Calculated properties

## Lu4TiSn3O14 (R-3m)
DFT (r2SCAN) results
calculated band-gap energy: 3.39 eV

## B2O3 (P212121)
HSE06+D3 results
average volume per atom: 11.5 Å3/atom
observed: B2O3 (P3121): volume 9.05 Å³/atom (diffraction)

## PbCu2WO6 (Cmcm)
r2SCAN+U results
enthalpy of formation: -1.45 eV/atom

## Ag3Sn4SiP6 (I-42m), temperature: 900, bands: hse06, carriers: electrons, doping: 19
strained cells' levels (r2SCAN, without spin-orbit coupling) results
conduction-band deformation potential: 1.0 eV

## Bi5Sn2O12 (C2/m)
DFT (r2SCAN) results
remark: the magnetic order is undecided
net magnetization: 0.05 μ_B/atom

## BaMg2Bi2 (Pnma), temperature: 300
Boltzmann equation in r2SCAN+rVV10 results
Tr(κL)/3 at room temperature from DFT (r2SCAN) and the Boltzmann transport equation: 1.19 W/m-K
minimum principal component of κph(300 K) from the BTE at the r²SCAN level: 0.83 W/m-K
κL,max/κL,min at room temperature (r2SCAN, BTE): 2.10
average frequency-normalised phonon linewidth at room temperature (Boltzmann transport, r2SCAN): 1.41 %
off-diagonal fraction κOD/κL at room temperature (BTE, r2SCAN): 7.31 %

## BeZnSb4 (P41)
DFT (r2SCAN) results
ρ: 5.39 g/cc
formation energy ΔEcp relative to the most competing phases: 23 meV per atom
cohesion energy: 2.61 eV/atom

## MgGeN2 (I-42d), temperature: 300
Boltzmann equation in PET-MAD, on a structure that the potential relaxed and DFT didn't results
MLIP-BTE fraction of phonon thermal conductivity arising from intermode tunneling at room temperature: 0.60 %
τ_4ph⁻¹/τ_tot⁻¹ for heat-carrying phonons at room temperature (machine-learned potential, Boltzmann equation): 1.7 %
MFP below which phonons contribute 50% of κ_lat at room temperature (ML potential, BTE): 157.0 nm
κph(300 K) along a from Boltzmann transport with a machine-learned force field: 61.41 W/m-K
κph,b (300 K, MLIP + BTE): 61.41 W/m-K
κL,c(300 K) from MLIP + phonon BTE: 64.19 W/m-K

## LiAl2 (P63/mmc)
DFT (r2SCAN) results
ωln: 21.3 meV
λL (clean limit, r2SCAN): 45 nm
ξ0 (clean limit, r2SCAN): 918 nm
λ⟨ω²⟩ (r2SCAN): 303 meV²

## Ta4CN (C2/m)
Eliashberg theory (on r2SCAN's linear response, with PBEsol's spin-orbit correction) results
γ (r2SCAN, with SOC correction if any): 8.03 mJ/(mol K²)
anisotropic Eliashberg Tc with the r2SCAN functional (incl. SOC correction, if any): 1.4 K
electron-phonon coupling parameter λel-ph: 0.48
superconducting critical temperature Tc from the isotropic Eliashberg equations: 1.3 K
r2SCAN London penetration depth λL in the clean limit, including any SOC correction: 45 nm
intrinsic coherence length ξ0 (r²SCAN, SOC-corrected where applicable): 463 nm

## CuMg4O5 (C2/m)
r2SCAN+U+rVV10 results
ρ: 4.31 g/cc

## Na3Mn6Ga2As6Te2 (P-3m1)
DFT (r2SCAN) results
incompressibility: 30 GPa